Computed values

1. Ti5Sn3 (space group P6_3/mcm, #193): a learned potential, harmonic, on a structure that the potential relaxed and DFT didn't lowest optical phonon at Γ (negative if imaginary) by a learned potential 81 cm⁻¹, highest phonon at Γ without the LO shift by a learned potential 329 cm⁻¹, lowest phonon among the waves that double the cell (negative if imaginary) by a learned potential 49 cm⁻¹, most imaginary phonon (negative, or 0 if there is none) by a learned potential 0 cm⁻¹, top of the phonon spectrum by a learned potential 329 cm⁻¹, mean phonon frequency by a learned potential 183 cm⁻¹
2. CdGaSbS (space group Pmn21), temperature: 900, bands: hse06, carriers: electrons, doping: 19: perturbation theory (r2SCAN) electronic permittivity, as AMSET was given it 9.1
3. Mg2Ta2V2O9 (space group P-3c1, #165): r2SCAN largest atomic moment 2.00 μB, magnetisation 0.00 T, lead of parallel spins over the best other order -59 meV per magnetic atom
4. Ni3GeO6 (space group R-3, #148), double counting: following, bands: r2scan, kelvin: 600, wavelength: 633: r2SCAN+DMFT at 600 K with no U on the anions, paramagnetic, at long wavelengths long-wave refractive index by DMFT 2.95
5. Ba2PbSbO6 (space group R-3): r2SCAN+rVV10 volume 15 Å³ per atom
6. WN2H2 (space group P-3m1, #164): r2SCAN, for the best-conducting or the mean polarisation (remark: above a zero of ε1 at 0.78 eV that is too damped to count) energy of the lowest plasmon for the best-conducting or the mean polarisation 4.07 eV
7. In2Al3As5 (space group C2, #5): r2SCANh (remark: without LO-TO splitting) highest zone-center phonon frequency 356 cm⁻¹
8. ZnNi4O5 (space group C2/m, #12): Boltzmann equation in r2SCAN+U share of the lattice thermal conductivity that is tunnelling between modes at 300 K by the Boltzmann equation in r2SCAN+U 3.20 %, mean width of the phonons, as a share of their frequency, at 300 K by the Boltzmann equation in r2SCAN+U 2.12 %
9. AlRhO3 (space group C2/m): r2SCAN net magnetic moment 0.0 μB per atom
10. Heusler Ni2ZrAl: r2SCAN density 6.96 g/cm³, energy above competing phases 34 meV/atom, cohesive energy 5.24 eV/atom, states at Fermi level 0.78 per eV per atom
11. Cs3MnWO8 (space group R3m, #160), temperature: 300: Boltzmann equation in PET-MAD, on a structure that the potential relaxed and DFT didn't mean width of the phonons, as a share of their frequency, at 300 K by the Boltzmann equation in a learned potential 42.69 %
12. Na3VF6 (sodium hexafluorovanadate(III)) (space group Ia-3, #206): HSE06 volume 14 Å³ per atom [measured: Na3VF6 (P21/c): volume = 12.56 Å³/atom (diffraction)]
13. alpha-KLuW: r2SCAN formation energy -2.8 eV per atom
14. Mg2ZnO3 (space group Immm, #71): G0W0 from r2SCAN (with r2SCAN's spin-orbit coupling added) calculated least direct gap by G0W0 with spin-orbit coupling 6.36 eV, calculated excess of the least direct gap over the band gap by G0W0 with spin-orbit coupling 0.72 eV
15. LaRh2B2 (space group Fddd, #70): r2SCAN net magnetic moment 0.0 μB per atom
16. 3C-silicon carbide (space group F-43m, #216), temperature: 300, grain: 20: r2SCAN lattice thermal conductivity along c at 300 K by the Boltzmann equation in r2SCAN 491.65 W/(m K) [measured: thermal conductivity = 490 W/(m K) (β (3C), single crystal, 300 K)]
17. Ba6HfNb4O18 (space group R-3m, #166), temperature: 600: Boltzmann equation in PET-MAD, on a structure that the potential relaxed and DFT didn't mean lattice thermal conductivity at 600 K by the Boltzmann equation in a learned potential 1.77 W/(m K), lattice thermal conductivity in its best direction at 600 K by the Boltzmann equation in a learned potential 1.88 W/(m K), lattice thermal conductivity in its worst direction at 600 K by the Boltzmann equation in a learned potential 1.56 W/(m K), ratio of the best direction's lattice thermal conductivity to the worst's at 600 K by the Boltzmann equation in a learned potential 1.21, mean lattice thermal conductivity with one isotope of each element at 600 K by the Boltzmann equation in a learned potential 1.80 W/(m K), mean width of the phonons, as a share of their frequency, at 600 K by the Boltzmann equation in a learned potential 5.40 %
18. Tl2SiTe3 (space group Pnma, #62): r2SCAN+rVV10 density 6.85 g/cm³, energy above competing phases 35 meV/atom, cohesive energy 3.07 eV/atom
19. Ca3Mg2Al4Si4P2 (space group C2/m, #12): r2SCAN shear modulus 49 GPa, Young's modulus 117 GPa
20. Pb3SbTe2 (space group Immm, #71): r2SCAN+rVV10 shear modulus 19 GPa, Young's modulus 50 GPa
21. CaHf4TiCo4NiSb6 (space group P3m1, #156): r2SCAN density 9.10 g/cm³, energy above competing phases 2 meV/atom, cohesive energy 4.91 eV/atom
22. Sc3S4 (space group Pm-3m): r2SCAN density 3.18 g/cm³, energy above competing phases 115 meV/atom, cohesive energy 5.52 eV/atom, states at Fermi level 0.22 per eV per atom
23. BeZnP4 (space group P4_1, #76): r2SCANh formation energy -0.3 eV per atom
24. Tl3BiO3 (space group R3, #146): r2SCAN formation energy -0.8 eV per atom